Measurements on YPtSb (F-43m) find a band gap of 0.16 eV (high-temperature resistivity). G0W0@HSE06 gives cubic YPtSb (yttrium platinum antimonide) (F4̄3m) (start: HSE06) a least direct gap by G0W0 from HSE06 of 0.71 eV and an excess of the least direct gap over the band gap by G0W0 from HSE06 of 0.00 eV. r2SCAN+U gives orthorhombic FeO (iron(II) oxide) (Cmcm) a calculated band gap of 1.4 eV. r2SCAN+rVV10 predicts that Na4O(OH)2 (C2/m) has a volume of 13 Å³ per atom. HSE06 hybrid DFT gives cubic Ba₂MgCl₆ (Fm3̄m) a calculated least direct gap of 5.55 eV. r2SCAN meta-GGA gives orthorhombic MnRhO₄ (Cmmm) a density of 6.26 g/cm³, an energy above competing phases of 36 meV/atom, a cohesive energy of 4.78 eV/atom and a states at Fermi level of 0.34 per eV per atom. r2SCAN+rVV10 gives monoclinic RbTlSe (C2/m) an energy of formation of -0.9 eV per atom. r2SCAN meta-GGA gives monoclinic Li₂CoFeO₄ (P2/m) a volume of 8 Å³ per atom. DFT (PBE) predicts that monoclinic Li₂FeCrO₄ (P2/c) has a largest atomic moment of 3.65 μB, a magnetisation of 0.00 T and a lead of parallel spins over the best other order of -96 meV per magnetic atom. r2SCAN meta-GGA predicts that monoclinic ZnHfN₂ (P2/m) has a density of 9.30 g/cm³ and a cohesive energy of 5.46 eV/atom. r2SCAN+rVV10 predicts that tetragonal Cs₂GeI₂Br₄ (I4/mmm) has a volume of 36 Å³ per atom. mBJ gives cubic TaRhSn (F4̄3m) a calculated band gap in mBJ of 1.09 eV. r2SCAN meta-GGA predicts that orthorhombic Na₄CuO₄ (Cmcm) has an energy of formation of -1.1 eV per atom.